Calculated properties

Ba2InTe5Y (Cmc21, orthorhombic); DFT (r2SCAN); V/N 37.2 A^3/atom [lab value: volume = 35.49 Å³/atom (153 K, diffraction)]
NiAs-type nickel sulphide; LAK (remark: in its own antiferromagnetic order); magnetic moment 0.00 μB per atom
RbCuZrSe3 (Cmcm); DFT (PBE); V/N 26.2 A^3/atom
NaCl-type lanthanum monosulphide; rVV10; formation energy per atom -2.23 eV atom⁻¹ [lab value: formation enthalpy = -472 kJ/mol, or -2.45 eV/atom (298 K, solution calorimetry)]
BiTeI (bismuth tellurium iodide) (P3m1, trigonal); r2SCAN+rVV10; total (electronic + ionic) dielectric constant 25.7
Fe2P-type GePt2 (P-62m, hexagonal); BEEF-vdW, with its ensemble's spread; formation energy per atom -0.34 eV atom⁻¹
wolframite-type zinc tungsten oxide; revPBE+D3; elastic constant C33 272 GPa; elastic constant C44 62.6 GPa; elastic constant C66 23.0 GPa
alpha-stannous selenide; vdW-DF2; cell length a 12.537 Å; unit cell dimension b 4.323 Å; c 4.902 Å [lab value: a = 11.501, b = 4.153, c = 4.445 Å (orthorhombic Pnma layered, 295 K, earlier experimental crystal structure, on the paper's own axes)]
CoSn-type PbRh; optB86b-vdW; V/N 21.1 A^3/atom [lab value: volume = 20.61 Å³/atom (diffraction)]
FePS3 (iron thiophosphate) (C2/m, monoclinic), on the r2SCAN+rVV10 structure; CAM-B3LYP; calculated energy band gap 5.61 eV
Ba3O15Sr2Ti5 (C2/m, monoclinic); r2SCANh; V/N 12.3 A^3/atom
cotunnite-type calcium dihydride (Pnma, orthorhombic); DFT (PBE); cell length a 5.894 Å; unit cell dimension b 3.568 Å; c 6.760 Å [lab value: a = 5.995, b = 3.598, c = 6.806 Å (293 K, diffraction, on the paper's own axes)]
CoTiO3 (cobalt titanium trioxide) (R-3, rhombohedral); optB88-vdW; V/N 10.3 A^3/atom [lab value: volume = 10.31 Å³/atom (diffraction)]
Na2Te (Fm-3m), on the r2SCAN+rVV10 structure; r2SCANh; calculated smallest valence-to-conduction band separation at the same k-point 3.18 eV
double perovskite barium magnesium tungstate; RPBE; formation energy per atom -2.56 eV atom⁻¹
GdPt2 (Fd-3m); r2SCAN0; magnetic moment 2.38 μB per atom [lab value: net moment = 2.33 μB/atom (roughly, by magnetic measurements)]
Cs2Sb (Pnma, orthorhombic); RPBE (remark: it relaxed far from the starting structure); formation energy per atom -0.36 eV atom⁻¹
YbAs (Fm-3m); HSE06+D3; formation energy per atom -1.21 eV atom⁻¹ [lab value: formation enthalpy = -61.8 kcal/mol (NaCl structure)]
γ′-trinickel aluminide (Pm-3m, cubic); PBE+D3; μ_spin(Ni) 0.27 Bohr magnetons [lab value: ordered moment = 0.075 μB (cubic Cu3Au type (L1_2), for Ni, magnetisation)]
L12 Rh3Sc; DFT (LDA); V/N 14.1 A^3/atom [lab value: volume = 14.83 Å³/atom (diffraction)]
Cr2SiO4 (Fddd); DFT (r2SCAN); formation energy per atom -2.35 eV atom⁻¹
manganese(II) aluminate spinel (Fd-3m, cubic); r2SCAN+D4; cell length a 8.174 Å [lab value: a = 8.258 Å (galaxite, spinel, 298 K, X-ray diffraction)]
H-phase CSTi2; OFR2; formation energy per atom -1.42 eV atom⁻¹
rock salt stannous telluride (Fm-3m, cubic); LAK (remark: negative for an imaginary frequency, so the structure is unstable in this method); TO phonon wavenumber at the Brillouin zone centre -104 cm⁻¹ [lab value: zone-centre TO phonon = 3.2 meV (rock salt, 4 K)]